According to DFT (PBEsol), trigonal AlGaInAs<sub>3</sub>(11-20) surface [P3m1] (8.2 Å film) has an ionization potential (IP) of 5.12 eV. At the optB88-vdW level, a sheet of 24H-CdI2 [P3m1] (3 layers) shows a calculated band-gap energy of 2.49 eV. In the lab, CdI2 (P63mc) shows a band gap of 3.2 eV (an indirect gap, at an unstated temperature, by optical absorption, on a single crystal). According to DFT (LDA), C substituting for N (site 2 of 6) in InGa5N6 [P3m1] (16.7% C) (remark: doubtful) has a total spin magnetic moment of the cell of 0.061 Bohr magnetons and a largest atomic spin magnetic moment of 0.026 Bohr magnetons. At the WC level, the (110) face of TiO<sub>2</sub> (anatase) (6.7 Å film) shows an electron affinity χ of 4.36 eV. Measurements on TiO2 (anatase, I41/amd) find an electron affinity of 4.1 eV (conduction band minimum relative to vacuum). According to PW91, tetragonal LiInO(110) surface [P4/mmm] (10.7 Å film) has a N(E) within ~0.2 eV of E<sub>F</sub> of 0.185 states/eV per atom. At the DFT (PBE) level, zinc-blende GaN(110) surface [F-43m] (11.1 Å film) shows a calculated band-gap energy of 1.64 eV. As measured, bulk GaN (zincblende, F-43m) has a band gap of 3.3 eV (low temperature). At the DFT (PBEsol) level, a neutral Sn vacancy in stannite SnCoCu<sub>2</sub>S<sub>4</sub> (32-atom cell) (remark: doubtful: the moment doesn't fit the electron count, so bands are partly filled on this k-mesh) shows a total spin magnetic moment of the cell of 2.329 Bohr magnetons and a largest atomic spin magnetic moment of 1.687 Bohr magnetons. At the DFT (r2SCAN) level, As substituting for Si in fluorite-type CoSi2 [Fm-3m] (1 in 16) shows a N(E) within ~0.4 eV of E<sub>F</sub> of 0.290 states/eV per atom.